Simulation summary

CAM-B3LYP run on thallium copper gold iodide (Tl₂CuAuI₆) in I4/mmm, tetragonal, on the lattice of Cs2CuAuI6 finished: calculated direct band gap = 3.848 eV
SCAN0 run on zirconium trisulfide in P2₁/m, monoclinic, -2.25% uniaxial strain along [001], other dimensions held finished: calculated direct band gap = 3.009 eV [experiment: unstrained ZrS3 (ZrSe3 type, P21/m): smallest direct gap 2.57 eV (single crystal, E perpendicular to b, optical absorption)]
DFT-PBEsol run on Ba₂AgSbO₆ in I4/m, tetragonal, +2.4% uniaxial strain along [001] finished: calculated direct band gap = 1.011 eV
PBEsol+D3(BJ) run on digallium pentatelluride in Cmc2₁, orthorhombic, +1.6% uniaxial strain along [100] finished: calculated direct band gap = 0.687 eV [experiment: Ga2Te5 (I4/m): smallest direct gap 1.36 eV (film, optical absorption corrected for scattering)]
DFT (LDA) run on scandium oxyiodide in C2/m, monoclinic, -2% biaxial strain in the (100) plane finished: calculated direct band gap = 1.891 eV
DD-r2SCANH run on pyrochlore-type indium disilicate, +5.4% shear strain between [001] and [110] finished: calculated direct band gap = 5.398 eV
GW (G0W0@r2SCAN) run on sulfur in P3₂21, trigonal, +1.5% biaxial strain in the (11-20) plane finished: calculated direct band gap = 4.073 eV
SCAN run on Al₂B₃P₄As in R3m, rhombohedral finished: calculated direct band gap = 1.741 eV